AuSn₂Sb (space group R3̄m)
functional: HSEsol
N(E) within ~0.2 eV of EF: 0.353 states/eV per atom
average electron speed at the Fermi level: 11.54 10⁵ m/s

GaAlNP (space group P3m1), (112̄0) face, t_film = 7.0 Å
functional: WC
ionisation energy: 5.22 eV

HfNi₂Si₂ (space group I4/mmm)
functional: mBEEF
N(E) within ~0.4 eV of EF: 0.529 states/eV per atom

FrCuCl3 (space group C2/c)
functional: r²SCAN
maximum atom-resolved spin moment: 0.582 μB

ordered W₀.₅Mo₀.₅SSe (space group Pmc2₁), two-dimensional structure, 1-layer-thick film
functional: r2SCAN+D3(BJ)
energy of cleavage: 0.43 J/m2

Sc₃BiTe₂, (001) slab, ~12 Å thick, indexed on the ordered crystal's axes, outermost Te replaced by S
functional: r²SCAN
workfunction: 2.89 eV

NbNi₂Te₂Se (space group P1̄)
functional: rVV10
N(E) within ~0.4 eV of EF: 0.646 states/eV per atom

VCoPt₁₄ (space group P4/mmm), neutral Co-on-Pt antisite (Co_Pt) (site 1 of 5), 32-atom supercell, elemental reference states
functional: GGA-PBEsol
ΔEf: -0.06 eV

ReO2F3 (space group P21/c), Cl substituting for O (site 2 of 2), 1 in 16
functional: HSE
remark: doubtful: it includes the strain energy of another functional's geometry
energy of substitution: 1.06 eV

Y3LuSi4 (space group Cm)
functional: GGA-PBEsol
cell volume per atom: 20.7 Å^3/atom

MgZnO2 (space group I41/amd), (001) surface, 8.5 Å film
functional: r²SCAN
calculated minimum direct band gap: 3.438 eV
lab value: MgZnO2 (alloy, P63mc): band gap 4.5 eV (film)

ferroelectric LiTaO₃ (space group R3c), Ru substituting for Li (Ru_Li), 1 out of 8
functional: r2SCAN+D3(BJ)
energy of substitution: 5.89 eV